Computed values

1. ordered Zr0.5Ti0.5Si2 in F222, +0.8% (001) biaxial strain: PBE largest Si–ligand distance in the first coordination shell 3.334 Å, strain perpendicular to the (001) plane -0.271 %
2. CoFe in P21/m: MEAM (force field) atomic volume 11 Å³/atom; vs lab value: CoFe (Pm-3m): volume = 11.66 Å³/atom (diffraction)
3. AsBi3Mn4 in P-6m2: PBE ρ_calc 8.910 g/cm^3, average nearest-neighbour interatomic distance 2.745 Å, cell parameter a 4.136 Å, lattice parameter c 11.59 Å, mean Bi-site bond distance (CN = 6) 2.821 Å
4. MgZnO2 in Imma: LDA enthalpy of formation -2.4 eV atom⁻¹
5. RuSiV in F-43m: SevenNet-l3i5 (machine-learned potential) atomic volume 15 Å³/atom
6. S4Se2W3, isolated sheet, under an in-plane biaxial strain of +1.5%: PBEsol E_strained − E_unstrained 6.576 meV per atom, mean in-plane stress (σ_xx + σ_yy)/2 (negative in compression) 2.465 N/m
7. Al8CoCu3 in C2, +0.5% (001) biaxial strain: PBEsol average DOS within approximately ±0.4 eV of the Fermi level 0.398 states/eV per atom, E_strained − E_unstrained 0.317 meV per atom, mean in-plane stress σ_∥ (positive = tensile) 0.810 GPa
8. La2Na2O10Sn3 in I4/mmm: LDA (remark: doubtful) hole effective mass m_h* harmonically averaged over directions 2.248 mₑ
9. MgPb4Se3Te2 in R3m: GFN1-xTB (tight binding) atomic volume 26 Å³/atom
10. AsIn3P2 in P3m1, -1.5% (0001) biaxial strain, out-of-plane dimension fixed: r²SCAN average nearest-neighbour interatomic distance 2.549 Å, shortest In–neighbor distance in the first coordination shell 2.539 Å, largest In–ligand distance in the first coordination shell 2.620 Å
11. ilmenite-type MnNiO3, +3% uniaxial strain parallel to [1-100]: PBE (remark: not the ground state) maximum local spin moment 2.920 μ_B, E_strained − E_unstrained 6.021 meV per atom, uniaxial stress (+ tensile, − compressive) 6.833 GPa; vs lab value: unstrained MnNiO3 (R-3): ordered moment = 2.2 μB (for Mn, neutron diffraction)
12. BiNaO6Ti2 in R3: LDA theoretical E_g^dir 2.753 eV; vs lab value: Bi0.5Na0.5TiO3 (rhombohedral perovskite, R3c): band gap = 3.07 eV (powder, UV-vis absorption)
13. moissanite-6H (CSi), starting from the P63mc structure: PET-MAD-S 1.6 (machine-learned potential) (remark: doubtful: it includes the strain energy of another functional's geometry) energy relative to the R3m phase -869.2 meV per atom
14. Be12Fe in I4/mmm: PET-OMat-S (machine-learned potential) enthalpy of formation -0.1 eV atom⁻¹
15. SeZr in P63/mmc: r²SCAN (remark: doubtful) average band velocity magnitude at E_F 3.816 10⁵ m/s
16. Ni2MnGa in Fm-3m: PBE atomic volume 12 Å³/atom